{"formula": "tetragonal InTe", "sg": "I4/mcm", "case": "-2.25% uniaxial strain along [110]", "xc": "BLYP", "volume [Å3/atom]": 38.4, "measured": "unstrained InTe (Fm-3m): volume 29.22 Å³/atom (diffraction)"}
{"formula": "Ca3ZnO4 (calcium zinc oxide)", "sg": "R-3m", "xc": "rigid-ion Morse (force field)", "volume [Å3/atom]": 12.4}
{"formula": "GeGa2Te4", "sg": "R-3m", "case": "+1.5% uniaxial strain along [0001]", "xc": "rev-vdW-DF2", "volume [Å3/atom]": 27.3}
{"formula": "InGa2Al3N6", "sg": "P3m1", "case": "-0.8% biaxial strain in the (11-20) plane", "xc": "PBEsol", "volume [Å3/atom]": 11.4}
{"formula": "FH2Y", "sg": "P4/mmm", "xc": "vdW-DF-C09", "volume [Å3/atom]": 19.3}
{"formula": "C6CdCs2FeN6", "sg": "Fm-3m", "case": "(001) in-plane biaxial strain of +2.4%", "xc": "PBE", "volume [Å3/atom]": 20.4}
{"formula": "SSeSn", "sg": "P-3m1", "case": "(0001) in-plane biaxial strain of +0.5%", "xc": "PET-MAD-S 1.6+D3(BJ) (machine-learned potential)", "volume [Å3/atom]": 24.6}
{"formula": "Sn3CuO4 (tin copper oxide)", "sg": "P4mm", "case": "(100) in-plane biaxial strain of -0.8%", "xc": "PBE+D3(BJ)", "volume [Å3/atom]": 16.7}